At the r²SCAN level, a substitutional B impurity at the S site (site 3 of 3) in Sc$_{6}$GeS$_{5}$ in No. 12 (1 of 20 replaced) shows an electronic DOS in a window of about ±0.4 eV centered on the Fermi energy of 0.392 states/eV per atom.

According to SCAN+rVV10, Ca$_{4}$Cu intermetallic in No. 114 (remark: doubtful: it includes the strain energy of another functional's geometry) has a formation energy from the elements of 0.01 eV per atom.

According to GGA-PBEsol, Ta$_{8}$Rh intermetallic in No. 139 has a lowest q = 0 optical phonon frequency ν$_{opt}$ (minus sign if imaginary) of 92.97 cm-1.

According to HSE, Si4CGe3 in I-42m (remark: doubtful: it includes the strain energy of another functional's geometry) has a formation energy from the elements of 0.12 eV per atom.

At the r²SCAN level, a neutral Sc vacancy (site 1 of 2) in Y2ScInN4 in C2/m (32-atom cell, from the pure elements) shows an energy of formation of 9.22 eV.

At the r2SCAN+D3(BJ) level, a substitutional Se impurity at the Br site in YClBr$_{2}$ in No. 12 (1 of 16 replaced) shows a substitution energy E$_{sub}$ of 2.62 eV.

At the HSE level, the (311) surface of L12 AuCu3 in Pm-3m (4.5 Å film) (remark: doubtful: it includes the strain energy of another functional's geometry) shows an E$_{surf}$ of 1.36 J m-2.

According to rMS-RPBEl, a (010) film of CaY2Te3 (about 9 Å thick, with Pb for the outermost Ca) has a work function of 2.89 eV.

At the r2SCAN+SOC level, a substitutional Au impurity at the Si site in A15 Nb$_{3}$Si in No. 223 (1 of 8 replaced) shows an electronic DOS in a window of about ±0.4 eV centered on the Fermi energy of 0.966 states/eV per atom.

According to optB88-vdW, a sheet of HfZrS2Se2 in Pm (1 layer) (remark: doubtful) has an EA of 5.34 eV.

According to PET-OMat-S (machine-learned potential), a substitutional Sr impurity at the Ba site (12-fold site) in Ba$_{4}$As (barium arsenide) in No. 166 (1 of 28 replaced) has a substitution energy E$_{sub}$ of -0.07 eV.

According to GGA-PBEsol, Pt$_{5}$Ag intermetallic in No. 65 (remark: without LO-TO splitting) has a highest Γ-point phonon frequency of 202 cm-1.

According to HSE, a neutral native Si interstitial in Ca$_{2}$Pd$_{4}$Ge$_{3}$Si in No. 115 (30-atom simulation cell) has an electronic DOS in a window of about ±0.4 eV centered on the Fermi energy of 0.356 states/eV per atom.

At the vdW-DF3-opt2 level, Hf$_{3}$TiIn intermetallic in No. 63 shows an electronic DOS in a window of about ±0.2 eV centered on the Fermi energy of 0.961 states/eV per atom.

At the SCAN+rVV10 level, the (10$\bar{1}$0) face of ScS (scandium sulfide) in No. 194 (12.3 Å thick film) (remark: doubtful: it includes the strain energy of another functional's geometry) shows an E$_{surf}$ of 1.13 J m-2.

At the r2SCAN+rVV10 level, a neutral missing Cl atom (site 1 of 2) in Cs$_{2}$NiCl$_{5}$ (cesium nickel chloride) in No. 107 (32-atom supercell, referenced to the pure elements) shows an energy of formation of 1.28 eV.

According to PET-MAD-S 1.6 (machine-learned potential), Ru$_{5}$Ir$_{4}$ intermetallic in No. 139 has a Hill shear modulus of 168.3 GPa, a VRH Young's modulus of 416.7 GPa, an elastic stiffness constant C$_{11}$ of 506.7 GPa, an elastic stiffness constant C$_{12}$ of 104.8 GPa, an elastic stiffness constant C$_{13}$ of 182.5 GPa and an elastic stiffness constant C$_{33}$ of 431.0 GPa.

According to HSE, the (100) surface of ZrNbSn in I4/mmm (8.0 Å film) has a computed band-gap energy of 0.00 eV.

According to HSE, the (100) face of NiCu$_{2}$Si (nickel copper silicide) in No. 119 (7.2 Å thick film) (remark: doubtful: it includes the strain energy of another functional's geometry) has an E$_{surf}$ of 1.50 J m-2.

According to WC, MnCo3 in P-6m2 (remark: doubtful) has a magnetic moment of 0.66 Bohr magnetons per atom. Experimentally, Co0.75Mn0.25 (alloy, Fm-3m) has a saturation moment per atom of 0.5 μB (magnetisation).

At the vdW-DF-C09 level, the (010) face of MoInO$_{4}$ (molybdenum indium oxide) in No. 65 (6.8 Å thick film) (remark: doubtful: it includes the strain energy of another functional's geometry) shows an E$_{surf}$ of 0.80 J m-2.

At the HSE level, the (110) face of RuCo$_{4}$Ni$_{3}$ intermetallic in No. 25 (6.1 Å thick film) (remark: doubtful) shows a work function of 4.44 eV.

According to PET-OMat-S (machine-learned potential), a neutral missing Hg atom in NaHgSe (sodium mercury selenide) in No. 12 (24-atom supercell, referenced to the pure elements) (remark: doubtful: the cell, or its vacuum, may be too small for this result) has an energy of formation of 0.79 eV.

According to HSE, the (100) face of Pd$_{4}$Au$_{5}$ intermetallic in No. 139 (12.8 Å thick film) has a computed band-gap energy of 0.00 eV.